Simulation summary

formula  symmetry  system  theory  remark  result  experimental value
CdTi2C  R3m  -  rev-vdW-DF2  -  formation energy -0.59 eV per atom  -
O7 P2 Sr2  C2/m  -  r²SCAN+D4  -  volume 14.6 Å³ per atom  O7 P2 Sr2 (Pna21): volume = 14.42 Å³/atom (diffraction)
S1 Se7 Sn3 Ti1  P3m1  -  r²SCAN+D3(BJ)  -  computed band gap 0.32 eV  -
zinc-blende BeS  F-43m  -1% biaxial strain in the (110) plane  PET-OMat-S (machine-learned potential)  -  mean lattice thermal conductivity at 300 K 186.7 W/(m K); mean lattice thermal conductivity at 300 K with a single isotope of each element 203.4 W/(m K)  -
cesium rubidium silver antimonide CsRbAgSb  Ama2  -  vdW-DF3-opt2  -  volume 38.7 Å³ per atom  -
V7W  I4/mmm  -  HISS  -  computed band gap 0.00 eV  -
ordered Ba<sub>2</sub>Zn<sub>0.5</sub>Cd<sub>0.5</sub>  Cmmm  -4.5% biaxial strain in (001), no Poisson relaxation  HSE06 hybrid DFT  without LO-TO splitting  highest zone-center phonon 109 cm⁻¹  -
ordered Mg<sub>0.5</sub>Zn<sub>0.5</sub>O  P4/mmm  uniaxial strain ε = +3% along [110]  B3LYP  -  computed band gap 3.66 eV  Mg0.5Zn0.5O (alloy): band gap = 4.5 eV (film)
Ge3 Si2 Sn1  I-4m2  -  mBJ  -  hole mass (harmonic mean over directions) 0.140 m_e  -
B1 MgSe  -  -  HSE06+D3  -  highest zone-centre vibration of the computed cell 335.9 cm⁻¹  -
Ni1 P1 Si1  F-43m  -  DFT-LDA  -  density of states within about 0.2 eV of the Fermi level 0.572 states/eV per atom; mean Fermi velocity 5.360 10⁵ m/s  -
strontium silver silicide SrAgSi<sub>3</sub>  I4mm  -  r2SCAN meta-GGA  -  resistivity from phonons at 300 K (in the basal plane) 18.40 μΩ cm; resistivity from phonons at 300 K (along c) 94.70 μΩ cm; electron-phonon coupling constant λ 0.585; electrons' mean free path at 300 K 7.886 nm  -
F4 O2 Rb2 Te1  I4/m  uniaxial strain ε = -2.4% along [001]  MS-PBEl  -  energy relative to the unstrained cell 0.930 meV/atom; uniaxial stress, positive in tension -0.374 GPa  -
Ge2 Hf1 O8 Sn1  Imm2  -  DFT (PBEsol)  -  formation energy -2.12 eV per atom  -
S1 Se1 Zr1  P6<sub>3</sub>mc  -  MS2  doubtful: it includes the strain energy of another functional's geometry  energy relative to the P3m1 structure 2.62 meV/atom  -
B2 Co1 N2 Ni1 Y2  P-4m2  -  TPSS  -  density of states within about 0.2 eV of the Fermi level 0.353 states/eV per atom  -